DFT results

Within DD-RSH-CAM, monoclinic SnH₄ [C2/c] (2 GPa) is found to have a computed smallest direct gap of 7.117 eV.
trigonal MnMgTeO₆ [P312] was studied in DFT-PBEsol (remark: not the ground state), where its magnetic moment per atom equals 0.33 Bohr magnetons per atom.
Within SG4, orthorhombic Ga₃NSb₂ [F222] is found to have a DOS within ~0.4 eV of E_F of 0.293 states/eV per atom.
Within DFT-r2SCAN, tetragonal Bi₂O₂Se [I4/mmm] (5 GPa) is found to have a bulk modulus K of 110 GPa.
In experiments on Ga2Se3 (Cc), the volume is 24.56 Å³/atom (diffraction). tetragonal Ga₂Se₃ [I4₁md] was studied in DFT-r2SCAN, where its average volume per atom equals 28.2 Å³ per atom.
rhombohedral Al₄Pt₃Co [R3] (1.5 GPa) was studied in r2SCAN+rVV10, where its average volume per atom equals 13.7 Å³ per atom.
As measured, GaAgSe2 (chalcopyrite, I-42d) has a band gap of 1.8 eV (298 K, direct). Within evGW0@r2SCAN, tetragonal GaAgSe₂ [P4̄m2] is found to have a computed smallest direct gap of 0.890 eV.
rhombohedral ordered InSbS₁.₅Te₁.₅ [R3̄m] (same cell size and shape as Bi₂Sb₂S₃Te₃) was studied in HSE06+D3(BJ), where its computed band gap E_g equals 0.00 eV.